Calculated properties

Q: What does r2SCAN give for PbSnZn2Te4 [C2/m]?
A: The DOS near E_F (about ±0.2 eV) is 0.208 states/eV per atom.

Task: estimate the r2SCAN result for Mn3Fe5 [R32].
Answer: magnetic moment 3.1 μB per atom

Q: What does WC give for MgPbSSe [P4/mmm] (on the lattice of MgCdSSe)?
A: The DOS near E_F (about ±0.2 eV) is 0.032 states/eV per atom.

Task: estimate the HSE06 result for BaLaFeO4 [I4mm].
Answer: atomic volume 15 A^3/atom

Task: estimate the PBEsol result for ZrTiV2N2 [Pm].
Answer: frequency of the lowest Γ-point optical mode (negative values denote imaginary frequencies) 149.0 cm^-1, EPC constant λ 0.379 and electron MFP at room temperature 3.297 nm

Task: estimate the LDA result for KNa2Bi [Fm-3m].
Answer: polycrystalline longitudinal sound velocity 3.046 km/s, polycrystalline shear wave velocity 1.818 km/s and Debye temperature from elastic constants 197.0 K

Task: estimate the r2SCAN result for SbOBr [P4/nmm].
Answer: calculated bandgap 1.9 eV

Q: What does PET-MAD-S 1.6 (machine-learned potential) give for PbHg4Te3Se2 [C2/m]?
A: The compression modulus is 50 GPa.

Task: estimate the PBEsol+DMFT result for IrNi4Zn5 [P4/mmm].
Answer: calculated bandgap 0.0 eV

Task: estimate the optB86b-vdW result for L21 MnRh2Sb.
Answer: DOS near E_F (about ±0.2 eV) 1.014 states/eV per atom, average Fermi velocity 2.931 10⁵ m/s, electron spin polarization in an energy window around E_F -37.23 % and maximum site-projected spin moment 3.751 μ_B

Q: What does MS2 give for alpha-iron disilicide?
A: The atomic volume is 12 A^3/atom.
In experiments on it, the volume is 12.88 Å³/atom (diffraction).

Task: estimate the PET-MAD-S 1.6 (machine-learned potential) result for CsRb2KF4 [Imm2].
Answer: frequency of the lowest Γ-point optical mode (negative values denote imaginary frequencies) -62.21 cm^-1

Task: estimate the PBEsol+D3(BJ) result for Ba2CaO3 [Immm].
Answer: enthalpy of formation -3.0 eV atom⁻¹

Q: What does r²SCAN+rVV10 give for H4SnNBr3 [R3]?
A: The electron effective mass m* is 0.47 m0.

Task: estimate the HISS+SOC result for Nb2WMoC4 [Cm].
Answer: atomic volume 11 A^3/atom

Task: estimate the LDA result for Ag2RuBr6 [Fm-3m] (remark: not the ground state).
Answer: magnetic moment 0.1 μB per atom